revPBE gives IrPtSi2 (space group P21/m) a density of states within about 0.2 eV of the Fermi energy of 0.138 states/eV per atom.

PBE predicts that tetragonal GaMn3 (uniaxially strained by +3% along [100], zero transverse strain) has a density of states within about 0.2 eV of the Fermi energy of 0.718 states/eV per atom, a mean Fermi velocity ⟨vF⟩ of 3.079 10⁵ m/s, a spin polarization near the Fermi level of -52.29 % and a max. atomic spin moment ms of 3.307 Bohr magnetons. Measurements on unstrained GaMn3 (I4/mmm) find an ordered moment of 2 μB (powder, for Mn, neutron diffraction).

PBE predicts that Bi2HgSn (space group R3m) has a density of states within about 0.2 eV of the Fermi energy of 0.263 states/eV per atom and a mean Fermi velocity ⟨vF⟩ of 5.250 10⁵ m/s.

PBE predicts that CrN3TiZr (space group Imm2) ((001) in-plane biaxial strain of -0.5%) has a density of states within about 0.2 eV of the Fermi energy of 0.357 states/eV per atom, a spin polarization near the Fermi level of -15.78 %, a max. atomic spin moment ms of 2.099 Bohr magnetons, a strain energy per atom of 0.799 meV atom⁻¹ and a ⟨σ∥⟩ (tension positive) of -2.396 GPa.

PBE predicts that HfSi4Ti2W (space group Pm) ([010] axis strained uniaxially by +2%) has a density of states within about 0.2 eV of the Fermi energy of 0.620 states/eV per atom.

r²SCAN+rVV10 gives 1T-Te2V (space group P-3m1) (uniaxially strained by +3% along [0001], zero transverse strain) a density of states within about 0.2 eV of the Fermi energy of 0.638 states/eV per atom, a mean Fermi velocity ⟨vF⟩ of 2.557 10⁵ m/s, a spin polarization near the Fermi level of 72.11 % and a max. atomic spin moment ms of 1.532 Bohr magnetons.

r2SCAN gives Ga2PBi (space group R3m) (-3% uniaxial strain along [0001]) a density of states within about 0.2 eV of the Fermi energy of 0.110 states/eV per atom.

PBEsol predicts that AuCdLu6 (space group Pm-3) (P = 6 GPa) has a density of states within about 0.2 eV of the Fermi energy of 1.152 states/eV per atom.

r2SCAN predicts that L10 FePd (space group P4/mmm) has a density of states within about 0.2 eV of the Fermi energy of 0.608 states/eV per atom, a spin polarization near the Fermi level of -59.08 %, a max. atomic spin moment ms of 3.268 Bohr magnetons and an energy per atom referenced to the CuPt-type structure of -90.71 meV atom⁻¹. When it is measured, the ordered moment is 3.01 μB (for Fe, extrapolated from room temperature to 0 K, by neutron diffraction).

PBEsol predicts that AlCoTaTi (space group Pmmm) has a density of states within about 0.2 eV of the Fermi energy of 1.049 states/eV per atom and a mean Fermi velocity ⟨vF⟩ of 3.397 10⁵ m/s.

rev-vdW-DF2 gives CNNbW (space group Pmm2) ((010) in-plane biaxial strain of -4.5%) a density of states within about 0.2 eV of the Fermi energy of 0.133 states/eV per atom, a strain energy per atom of 114.6 meV atom⁻¹ and a ⟨σ∥⟩ (tension positive) of -38.97 GPa.

LDA gives a nanosheet of Mo2Se8TaV a density of states within about 0.2 eV of the Fermi energy of 0.665 states/eV per atom and a max. atomic spin moment ms of 0.000 Bohr magnetons.

LDA predicts that PtTe4V (space group P2/m) has a density of states within about 0.2 eV of the Fermi energy of 0.665 states/eV per atom, a spin polarization near the Fermi level of 44.91 % and a max. atomic spin moment ms of 1.433 Bohr magnetons.

PBE+D3(BJ) gives InS (space group F-43m) (P = 1.5 GPa) a density of states within about 0.2 eV of the Fermi energy of 0.587 states/eV per atom, a mean Fermi velocity ⟨vF⟩ of 4.574 10⁵ m/s and an enthalpy with the C2/m phase taken as zero of 383.9 meV atom⁻¹.

AM05 predicts that SbTa2 (space group P63/mmc) has a density of states within about 0.2 eV of the Fermi energy of 0.767 states/eV per atom.

revPBE predicts that Mo4FeCoB4 (space group P4/m) (-1% biaxial strain in the (110) plane) has a density of states within about 0.2 eV of the Fermi energy of 0.550 states/eV per atom, a spin polarization near the Fermi level of -13.72 % and a max. atomic spin moment ms of 1.869 Bohr magnetons.